Calculated properties

Task: estimate the MACE-MPA-0 (machine-learned potential) result for YNiHgGe2 (I-4m2, tetragonal) ((001) plane strained biaxially by +2.25%).
Answer: atomic volume 19.8 Å3/atom

Q: What does HSE06 hybrid DFT give for Ti3PtZn2 (P4mm)?
A: The atomic volume is 15.6 Å3/atom.

Q: What does r²SCAN-L give for ZrGaTl2 (I4/mmm, tetragonal)?
A: The atomic volume is 22.3 Å3/atom.

Task: estimate the DFT-LDA result for AlVGe (P4/nmm, tetragonal).
Answer: atomic volume 14.8 Å3/atom

Q: What does PET-OMat-S (machine-learned potential) give for NaAlSnTe4 (I-4, tetragonal)?
A: The atomic volume is 38.9 Å3/atom.

Task: estimate the SCAN result for RbTaSe2 (P-6m2, hexagonal).
Answer: atomic volume 23.5 Å3/atom

Q: What does PET-MAD-S 1.6 (machine-learned potential) give for SrBrCl (P4/nmm) (1 + 1 superlattice)?
A: The atomic volume is 31.1 Å3/atom.

Q: What does HSE06 hybrid DFT give for Zn5S2SeTe2 (R3m) (+1% uniaxial strain along [1-100])?
A: The atomic volume is 24.2 Å3/atom.

Task: estimate the HISS result for YCu4Ag (F-43m, cubic).
Answer: atomic volume 15.4 Å3/atom

Task: estimate the r2SCAN meta-GGA result for TiRhAl2 (P-6m2, hexagonal).
Answer: atomic volume 15.2 Å3/atom

Q: What does HSE06 hybrid DFT give for CeIrPt (Imma)?
A: The atomic volume is 18.2 Å3/atom.

Q: What does PET-OMat-S (machine-learned potential) give for MgMnSn (P4/nmm, tetragonal)?
A: The atomic volume is 20.1 Å3/atom.

Q: What does DFT (PBEsol) give for In2SbBi (I-42d, tetragonal)?
A: The atomic volume is 36.2 Å3/atom.

Q: What does DFT-LDA give for InGaAl2N4 (P-42m, tetragonal) (under 5 GPa)?
A: The atomic volume is 11.2 Å3/atom.

Q: What does PET-OMAD-S+D3(BJ) (machine-learned potential) give for SrCuYSe3 (P21/m)?
A: The atomic volume is 23.3 Å3/atom.

Task: estimate the r2SCAN meta-GGA result for BeCdZn2Se4 (R3m).
Answer: atomic volume 22.8 Å3/atom

Q: What does AM05 give for AgCu6Si (P-6m2, hexagonal)?
A: The atomic volume is 12.1 Å3/atom.

Q: What does rigid-ion Morse (force field) give for NaCl-type SrO?
A: The atomic volume is 17.0 Å3/atom.
Measurements on it find a volume of 14.99 Å³/atom (diffraction).

Task: estimate the DFT-LDA result for NbIr2 (I4/mmm, tetragonal).
Answer: atomic volume 15.2 Å3/atom

Q: What does HSE06 hybrid DFT give for V3GaN (Cmcm, orthorhombic)?
A: The atomic volume is 11.6 Å3/atom.

Task: estimate the vdW-DF-cx result for KLiS (P4/nmm, tetragonal).
Answer: atomic volume 21.6 Å3/atom

Task: estimate the EAM (force field) result for W2Ti (Cmmm, orthorhombic).
Answer: atomic volume 16.4 Å3/atom

Q: What does vdW-DF-cx give for Ga3AlAs2Bi2 (Cmm2, orthorhombic)?
A: The atomic volume is 27.3 Å3/atom.

Q: What does r²SCAN+rVV10 give for ZnP2 (P-3m1, trigonal)?
A: The atomic volume is 15.6 Å3/atom.
Experimentally, ZnP2 (P41212) has a volume of 19.99 Å³/atom (diffraction).